First-principles data

Pd1 Sn1 U1 (space group No. 191)
functional: PET-OMat-S (machine-learned potential)
elastic-constant Debye temperature TD: 160.6 K

Be1 Mg1 P4 Si2 (space group No. 82)
functional: r2SCAN
elastic-constant Debye temperature TD: 584.6 K

Ni1 Ru5 (space group No. 65)
functional: PBEsol
elastic-constant Debye temperature TD: 545.7 K

Pt5 Ru1 (space group No. 12), external pressure of 16 GPa
functional: PBEsol
elastic-constant Debye temperature TD: 345.3 K

RbRhS2 (space group R3m)
functional: r2SCAN
elastic-constant Debye temperature TD: 330.9 K

Cd1 Mg3 O4 (space group No. 65)
functional: PBEsol
elastic-constant Debye temperature TD: 647.7 K

Al3 La3 Ru2 (space group No. 12)
functional: PBEsol
elastic-constant Debye temperature TD: 263.3 K

Cu1 Ni2 Sn1 (space group No. 123)
functional: r2SCAN
elastic-constant Debye temperature TD: 376.1 K

In2 La1 O4 (space group No. 63)
functional: r2SCAN
elastic-constant Debye temperature TD: 348.1 K

Au1 H3 K1 (space group No. 139)
functional: PBEsol
elastic-constant Debye temperature TD: 222.6 K

Cd1 Ni2 Ta1 (space group No. 123)
functional: PBEsol
elastic-constant Debye temperature TD: 302.4 K

Au1 Sb1 Sn1 (space group No. 156)
functional: PBEsol
elastic-constant Debye temperature TD: 157.5 K

Co1 Ru1 Si2 Zr2 (space group No. 12)
functional: HSE06
elastic-constant Debye temperature TD: 536.0 K

titanium monoselenide (TiSe) (space group No. 187)
functional: r2SCAN
elastic-constant Debye temperature TD: 480.6 K

Li2 Ni1 Sr1 (space group No. 63), fixed SrLi2Pd cell
functional: HSE06
elastic-constant Debye temperature TD: 245.0 K

Al5 In1 P1 Sb5 (space group No. 156)
functional: r2SCAN
elastic-constant Debye temperature TD: 291.4 K

Al1 Nb1 Ru1 (space group No. 51)
functional: r2SCAN
elastic-constant Debye temperature TD: 416.9 K

Li3PSe4 (space group I-42m)
functional: PBEsol
elastic-constant Debye temperature TD: 185.9 K

Ga3 Pu1 (space group No. 221)
functional: PET-OMat-S (machine-learned potential)
elastic-constant Debye temperature TD: 249.7 K

Be1 Ca1 H1 Sb1 (space group No. 156)
functional: PBEsol
elastic-constant Debye temperature TD: 408.7 K

Ti2Nb7 (space group C2/m), at 2 GPa
functional: PBEsol
elastic-constant Debye temperature TD: 276.0 K

Nb1 Ta1 Ti1 (space group No. 156)
functional: r2SCAN
elastic-constant Debye temperature TD: 285.2 K
observed: Nb1 Ta1 Ti1 (alloy, Im-3m): Debye temperature = 222 K (calorimetric, T³ term of normal-state heat capacity)

Al2 Pt1 Ru1 (space group No. 123)
functional: PBEsol
elastic-constant Debye temperature TD: 466.7 K

Fe3 Ti5 (space group No. 65)
functional: r2SCAN
elastic-constant Debye temperature TD: 399.2 K